Simulation summary

According to mTASK, AgCaSrAs (F-43m) (keeping the SrCaAgSb lattice) has a calculated smallest direct gap of 0.924 eV.

According to HSE06, AlGa4P4Sb (Imm2) has a longest distance from P to its first shell of neighbours of 2.399 Å.

According to SevenNet-l3i5 (machine-learned potential), Zn2IrSr (R3m) (-3% equibiaxial strain in (0001)) has a volume of 21.9 Å³ per atom.

At the MACE-MPA-0 (machine-learned potential) level, AlLiMg2Se4 (Cm) shows a lowest optical phonon at the zone centre (negative if imaginary) of 51.10 cm⁻¹.

At the r2SCAN level, CsNaIn2O2 (Cm) shows a mean distance from the Na site to its 3 nearest neighbours of 2.675 Å.

According to AM05, AgLiCl2 (P-4m2) has a lowest optical phonon at the zone centre (negative if imaginary) of 55.94 cm⁻¹, a mean electronic relative permittivity of 3.086, a long-wavelength refractive index (mean over directions) of 1.756 and a birefringence (extraordinary less ordinary index) of -0.011.

At the r²SCAN+D3(BJ) level, Cd2Cu (I4/mmm) shows a volume of 17.1 Å³ per atom.

At the LDA level, Ga2O3 (Ia-3) (at 6 GPa) shows a calculated smallest direct gap of 2.896 eV. When Ga2O3 (β, C2/m) at ambient pressure is measured, the smallest direct gap is 4.9 eV (ARPES).

According to PET-OMat-S (machine-learned potential), Zr2TaGe6 (C222) has a formation energy of -0.44 eV per atom.

At the HISS+SOC level, Zn2Nb (P6/mmm) shows a volume of 15.2 Å³ per atom. Experiment gives Zn2Nb (P63/mmc) a volume of 15.02 Å³/atom (diffraction).

At the r2SCAN level, Al2Ga2B3P7 (I-4m2) shows a hole mass (harmonic mean over directions) of 0.294 m_e.

According to HSE06, In3AlN2PAs (P1) has a lattice constant a of 5.325 Å, a lattice constant b of 5.445 Å, a lattice constant c of 6.365 Å, a density of 5.560 g/cm³, a mean distance to the nearest neighbour of 2.143 Å and a shortest distance from In to its first shell of neighbours of 2.201 Å.

At the SG4 level, GaIn5As2Sb4 (P3m1) (remark: without LO-TO splitting) shows a highest zone-center phonon of 238 cm⁻¹.

According to PBEsol0, PbTe (P6_3/mmc) (uniaxially strained by -1.6% along [11-20]) has a calculated band gap of 0.81 eV. In the lab, unstrained PbTe (phase not stated) shows a band gap of 0.3 eV (thermal gap from high-temperature conductivity, approximate, intrinsic conductivity slope).

According to PBEsol, Co3N (P6322) has a density of states within about 0.2 eV of the Fermi level of 1.204 states/eV per atom, a spin polarisation near the Fermi level of -42.99 % and a largest spin moment on one atom of 0.841 μB.

At the r2SCAN level, Al2Ga2N3As (Pmm2) shows a formation energy of -0.72 eV per atom.

According to M06, BiSbTe3 (Pmn2_1) has a calculated smallest direct gap of 1.662 eV.

According to r2SCAN, MgIn2PbCl6 (R3) has a volume of 29.0 Å³ per atom.

According to r²SCAN+rVV10, CuAg2SnTe4 (I-42m) has a formation energy of -0.11 eV per atom.

At the r2SCAN level, ZnHgCdMg2Se5 (Cm) shows a lowest optical phonon at the zone centre (negative if imaginary) of 26.59 cm⁻¹.

According to HSE12s, ZrCuInAl (Pmmm) has a calculated band gap of 0.00 eV.

At the BEEF-vdW level, ZnAg2SiS2TeSe (Cm) shows an elastic Debye temperature of 203.1 K.

At the r2SCAN level, Hf3N4 (R-3m) shows a lowest optical phonon at the zone centre (negative if imaginary) of 58.69 cm⁻¹.

According to SevenNet-l3i5 (machine-learned potential), AgPdZr4 (Cmmm) has a lowest optical phonon at the zone centre (negative if imaginary) of 54.62 cm⁻¹.

According to SevenNet-l3i5 (machine-learned potential), CaScSe2 (R-3m) (remark: without LO-TO splitting) has a highest zone-center phonon of 208 cm⁻¹.

At the PBEsol level, Ca2Li2Br3Cl3 (P1) shows a mean electronic relative permittivity of 3.166 and a long-wavelength refractive index (mean over directions) of 1.779.

According to SCAN+rVV10, Ta2TiC2 (Immm) (keeping the HfTa2C2 lattice) has a density of states within about 0.2 eV of the Fermi level of 0.354 states/eV per atom.

According to LDA, GaV2 (I4/mmm) has a volume of 13.0 Å³ per atom.

At the HSE06 level, ZrVN2 (Pmma) (remark: doubtful: it includes the strain energy of another functional's geometry) shows a formation energy of -1.40 eV per atom.

According to r2SCAN, Ca2Al7GaO14 (P1) has a density of 3.101 g/cm³, a mean distance to the nearest neighbour of 1.798 Å, a lattice constant a of 5.467 Å, a lattice constant b of 7.814 Å, a lattice constant c of 7.861 Å and a mean distance from Ga to its 4 nearest neighbours of 1.845 Å.

At the rev-vdW-DF2 level, InAl3P3Sb (P3m1) shows a volume of 24.3 Å³ per atom.

According to PBEsol, GaNiO3 (P6_3/mmc) has a lowest optical phonon at the zone centre (negative if imaginary) of 89.81 cm⁻¹.